Calculated properties

DFT-PBEsol run on Zr6NiZn (space group Pm-3) finished: mean atomic volume = 19.4 Å^3/atom
r2SCAN+D3(BJ) run on hexagonal PbBeN2 (space group P-6m2) finished: average Fermi velocity = 2.429 10⁵ m/s
DFT-PBEsol run on tetragonal Mo2NbVO10 (space group P4mm), +3.6% shear strain between [001] and [100] finished: calculated energy band gap = 0.00 eV
DFT-r2SCAN run on hexagonal ReMoS4 (space group P-6m2), on the lattice of MoReSe4 finished: calculated energy band gap = 0.00 eV
PBE+D3(BJ) run on AuGaO2 (space group P4/mmm), on the lattice of AuInO2 finished: average nearest-neighbor distance = 2.159 Å, average distance from the Ga site to its 4 nearest neighbors = 1.990 Å
WC run on tetragonal In6La (space group P4/nbm) finished: DOS within ~0.4 eV of EF = 0.268 states/eV per atom
DFT-PBE run on trigonal ordered Mg0.5Cd0.5Co2O3 (space group P3m1) finished: enthalpy of formation = -1.02 eV per atom
MACE-MPA-0+D3(BJ) (machine-learned potential) run on hexagonal ordered YIn0.5Ga0.5Se3 (space group P-6m2) finished: C44 = 23.78 GPa
PET-MAD-S 1.6 (machine-learned potential) run on monoclinic VNbTi2N4 (space group C2/m), +1.2% biaxial strain in the (001) plane finished: mean atomic volume = 9.8 Å^3/atom
DFT-PBE run on CsAgO (space group I4/mmm), started as I4/m finished: crystal density = 4.991 g/cm^3, average nearest-neighbor distance = 2.393 Å, a-axis lattice constant = 10.42 Å, cell length c = 6.298 Å, shortest Ag–X distance (X any atom) = 2.071 Å; vs measured: a = 10.243, c = 6.168 Å (diffraction); CsAgO (KAgO type, I-4): density 5.26 g/cm³ (X-ray density)
DFT-PBE run on trigonal ordered In0.375Ga0.25Al0.375N (space group P3m1), +2.4% uniaxial strain along [11-20] finished: mean atomic volume = 13.0 Å^3/atom
DFT-PBEsol run on monoclinic NiPdSi2 (space group P21/m) finished: shortest Pd–neighbor distance in the first coordination shell = 2.430 Å, maximum first-shell Pd–neighbour separation r_max = 2.832 Å
GLLB-SC run on MgZn2O3 (space group Cmc21), Cmc21 order with 56% unlike pairs finished: calculated energy band gap = 3.61 eV; vs measured: MgZn2O3 (alloy, P63mc): band gap 3.99 eV (film, optical transmission)
GFN1-xTB (tight binding) run on rhombohedral GeBi2Te4 (space group R-3m), +2% biaxial strain in the (0001) plane finished: mean atomic volume = 28.3 Å^3/atom; vs measured: unstrained GeBi2Te4 (R-3m): volume 29.61 Å³/atom (diffraction)
DFT-PBE run on Mo2N (space group I41/amd), +3% biaxial strain in the (001) plane finished: DOS within ~0.2 eV of EF = 0.682 states/eV per atom, E(ε) − E(0) = 30.02 meV per atom, average in-plane stress (tensile positive) = 13.04 GPa
PET-OMat-S (machine-learned potential) run on monoclinic ordered Hf0.5Zr0.5NbN2 (space group P2/m), +1.6% biaxial strain in the (001) plane finished: mean atomic volume = 11.6 Å^3/atom